{"compound": "cubic perovskite AgTaO₃", "method": "HSEsol", "calculated energy gap [eV]": 3.3}
{"compound": "MgZn2Te3", "space_group": "P3m1", "method": "SCAN", "calculated energy gap [eV]": 1.6}
{"compound": "tantalum tungsten rhenium phosphide TaWReP₃", "space_group": "Cm", "method": "vdW-DF-cx", "V/N [A^3/atom]": 15}
{"compound": "Ge2 Pd1 Pt3 Si2", "space_group": "Pm", "method": "PBEsol", "N(E) within ~0.2 eV of E_F [states/eV per atom]": 0.246}
{"compound": "TiNbNi4Al2", "space_group": "R-3m", "method": "PET-OMat-S (machine-learned potential)", "elastic modulus C44 [GPa]": 48.09}
{"compound": "titanium tungsten molybdenum silicide Ti₂WMoSi₄", "space_group": "Pmm2", "system": "+1.5% biaxial strain in the (001) plane", "method": "PBEsol", "V/N [A^3/atom]": 15}
{"compound": "C1 O6 Si2", "space_group": "C222", "method": "SevenNet-0+D3(BJ) (machine-learned potential)", "V/N [A^3/atom]": 12}
{"compound": "Mo1 S4 Se4 W3", "space_group": "P3m1", "method": "vdW-DF", "calculated energy gap [eV]": 0.8}
{"compound": "monoclinic KO₃Cl", "system": "+1.5% shear strain between [100] and [010]", "method": "PBEsol", "remark": "without LO-TO splitting", "ω_max(Γ) [cm⁻¹]": 936, "experiment": "unstrained KO3Cl (P21/m): highest zone-centre phonon 982 cm⁻¹ (Raman)"}
{"compound": "lead calcium ruthenium oxide PbCaRu₂O₆", "space_group": "I-42m", "method": "PBE", "remark": "doubtful: it includes the strain energy of another functional's geometry", "formation energy [eV/atom]": -1.3}
{"compound": "TiSSe", "system": "sheet, +2.4% uniaxial strain in its plane, at right angles to a shortest lattice vector", "method": "r2SCAN+rVV10", "WF [eV]": 5.6}
{"compound": "cotunnite-type SnCl₂", "system": "+4.5% biaxial strain in the (100) plane, other dimensions held", "method": "rev-vdW-DF2", "hole conductivity effective mass (directional harmonic mean) [m_e]": 1.356, "strain energy [meV atom⁻¹]": 13.15, "average in-plane stress (σ_xx + σ_yy)/2 (tensile > 0) [GPa]": 1.826}